First-principles data

Formula	Space group	System	Functional	Remark	Result	experimental value
ZrOSe (001)	P2$_1$3, No. 198	5.8 Å slab	SevenNet-0 (machine-learned potential)	-	E$_{surf}$ 0.89 J m⁻²	-
Ca$_2$SbCl	P3m1, No. 156	-	PBEsol	without LO-TO splitting	top zone-centre optical mode 238 cm^-1	-
Cd$_2$SSe (11-20)	R-3m, No. 166	6.0 Å slab	LDA	-	work function Φ 5.36 eV	-
ReCrO$_4$	P-43m, No. 215	-	PBEsol	doubtful: the moment doesn't fit the electron count, so bands are partly filled on this k-mesh	maximum spin magnetic moment on a single atom 2.968 μB	ReCrO4 (C2/m): ordered moment 1.91 μB (for Cr, 2 K, neutron powder diffraction)
SnPbGe2Bi4Te10	P1	-	PBEsol	-	average distance from Pb to its 6 nearest neighbors 3.171 Å	-
ZnMg$_2$Si$_2$	P2/c, No. 13	-	r2SCAN	-	calculated band gap 0.00 eV	-
TiO$_2$ (titania)	Pnma, No. 62	(001) surface, 9.0 Å slab	PBEsol	-	E$_{surf}$ 0.79 J m⁻²	TiO2 (rutile, P42/mnm): mean surface energy 2.2 J/m² (calorimetry)
InGa3S4	P3m1	neutral Ga vacancy (site 1 of 3), 32-atom cell	HSE06	-	calculated largest energy gap near the Fermi level 1.112 eV	-
CoPd	P-6m2	(11-20) surface, 9.3 Å film	PBE+rVV10L	doubtful: it includes the strain energy of another functional's geometry	E$_{surf}$ 2.10 J m⁻²	-
rock-salt titanium monocarbide	Fm-3m, No. 225	-	PET-OMAD-S (machine-learned potential)	-	modulus of rigidity (Hill average) 157.2 GPa; Hill Young's modulus E$_H$ 396.6 GPa; stiffness matrix element C11 543.1 GPa; stiffness matrix element C12 143.8 GPa; stiffness matrix element C44 133.9 GPa; Poisson's ratio (Voigt–Reuss–Hill average) 0.261	shear modulus 186 GPa (face centered cubic), Young's modulus 448 GPa (298 K), C11 500 GPa (NaCl structure), C12 113 GPa (NaCl structure), C44 178 GPa (halite, single crystal), Poisson's ratio 0.19 (bulk value)
HfTe$_2$ (hafnium ditelluride)	-	nanosheet	HSE06	-	calculated energy gap between occupied and unoccupied states 0.000 eV	-
SnSi5	P3m1	(11-20) surface, 6.0 Å film, hydrogen-capped	r2SCAN	-	nucleus-to-nucleus film thickness excluding hydrogen atoms 4.270 Å; shortest distance between non-H atoms 2.342 Å	-
Li2O	Fm-3m	neutral O vacancy, 48-atom cell	revPBE	-	calculated largest energy gap near the Fermi level 2.521 eV; calculated energy gap between occupied and unoccupied states 2.412 eV	undoped Li2O (Fm-3m): band gap 8.0 eV (single crystal)
PdPtFe$_2$ (110)	Pmmm, No. 47	6.5 Å slab	PBEsol	-	E$_{surf}$ 2.05 J m⁻²	-
Ga3AlN4	P-43m	-	HSE06	-	calculated largest energy gap near the Fermi level 3.654 eV; calculated energy gap between occupied and unoccupied states 3.654 eV	Ga3AlN4 (alloy, P63mc): band gap 3.95 eV (film, 106 nm, 300 K, spectroscopic ellipsometry)
Zn$_2$CdTe$_3$ (11-20)	P3m1, No. 156	4.3 Å slab	PBE+D3	doubtful: it includes the strain energy of another functional's geometry	E$_{surf}$ 0.33 J m⁻²	-